Computed values

GeH2I2 (C2/m) by MS2 => calculated min. direct gap 2.714 eV
SrCa5Ir2O12 (P1) by r2SCAN => magnetization M 0.30 μB per atom
B5PAs3Sb (R3m), (10-10) biaxial strain, ε = +3% by MACE-MPA-0 (machine-learned potential) => atomic volume 14.8 Å³ per atom
Na2CoS2 (Ibam) by PBEsol+DMFT => largest long-lived d-shell local moment in the paramagnetic state 2.718 μB, largest instantaneous d-shell magnetic moment 2.776 μB
Sr2YO3F (P4/nmm) by HSE06 => heat of formation -3.31 eV atom⁻¹
Co2TaAl (P4/mmm) by r2SCAN => crystallographic density D_x 10.76 g cm⁻³, average nearest-neighbor distance 2.503 Å, lattice parameter along the a axis 2.783 Å, lattice parameter c 6.491 Å, ⟨d⟩ from the Co site to its 14 NNs 2.718 Å
PbZrO3 (R-3c) by PBEsol => hole conductivity effective mass (directional harmonic mean) 0.689 mₑ, median optical transition energy 5.924 eV
Li3POSe3 (Cm) by PBEsol => electron effective mass m* 0.82 mₑ
Ge5SiC4 (R3m) by rev-vdW-DF2 => N(E) within ~0.2 eV of E_F 0.292 states/eV per atom
Ru9Ni (P-6m2) by BEEF-vdW => N(E) within ~0.2 eV of E_F 0.982 states/eV per atom
TaCu3 (P63/mmc) by PBEsol (remark: without LO-TO splitting) => top zone-centre optical mode 241 cm⁻¹
La2ZnPtO6 (C2/m) by PBEsol => atomic volume 12.4 Å³ per atom
LiZrIrSi (F-43m) by SCAN+rVV10 => calculated VBM–CBM gap 1.64 eV
NaLiNb2S4 (P-3m1) by mBEEF => atomic volume 16.6 Å³ per atom
Mn4Fe2PbAs (P-4m2) by PBEsol+DMFT => largest long-lived d-shell local moment in the paramagnetic state 3.111 μB, largest instantaneous d-shell magnetic moment 3.350 μB
CuSnAgIn (Pmm2) by r2SCAN => N(E) within ~0.2 eV of E_F 0.321 states/eV per atom
Pb2ZnSnS4 (R-3m) by PET-OMAD-S (machine-learned potential) => atomic volume 22.4 Å³ per atom
VCr7 (I4/mmm), under 4 GPa by HSE06 => N(E) within ~0.2 eV of E_F 0.424 states/eV per atom
In2CoSn (F-43m) by BEEF-vdW => N(E) within ~0.2 eV of E_F 1.179 states/eV per atom, average v_F 3.595 10⁵ m/s
HfZrNbN3 (P3m1) by LDA => N(E) within ~0.2 eV of E_F 0.345 states/eV per atom
Cd3Hg2ZnTe6 (Cm) by LDA (remark: doubtful: the gap is so narrow that the bands may be crossed or inverted) => calculated min. direct gap 0.096 eV
Sc4ZrS (C2/c), under 1 GPa by BEEF-vdW => atomic volume 22.5 Å³ per atom
Y2AuCd (Fm-3m) by BLYP => atomic volume 25.3 Å³ per atom
TiVMo2O6 (R3), -2% uniaxial strain parallel to [0001] by r2SCAN => lattice parameter along the a axis 4.949 Å, lattice parameter c 14.85 Å, crystallographic density D_x 6.118 g cm⁻³, average nearest-neighbor distance 1.996 Å, shortest Ti–X distance (X in the first shell) 1.962 Å, maximum distance from Ti to its first-shell neighbors 2.111 Å
Co2Pd3Ni (C2/m) by PBEsol+DMFT => calculated VBM–CBM gap 0.00 eV
BaRh3Sn2 (P6/mmm), -2% biaxial strain in the (11-20) plane by r2SCAN+SOC => mean biaxial stress (tension positive) -5.078 GPa
CaCd2O3 (Cmmm) by LDA (remark: doubtful: it includes the strain energy of another functional's geometry) => heat of formation -1.54 eV atom⁻¹
Bi7PS12 (Pm) by rev-vdW-DF2 => heat of formation -0.43 eV atom⁻¹
CuSbF6 (P3m1) by PBEsol => crystallographic density D_x 3.663 g cm⁻³, average nearest-neighbor distance 1.934 Å, lattice parameter along the a axis 5.752 Å, lattice parameter c 14.21 Å
Ru2Pt7 (P-31m) by HISS => N(E) within ~0.2 eV of E_F 0.976 states/eV per atom
LiBa2AuAs2 (P-6m2) by PBEsol (remark: without LO-TO splitting) => top zone-centre optical mode 355 cm⁻¹
famatinite Cu3SbS4, +1% uniaxial strain parallel to [001] by r2SCAN => atomic volume 19.4 Å³ per atom; vs expt.: unstrained Cu3SbS4 (I-42m): volume 19.49 Å³/atom (diffraction)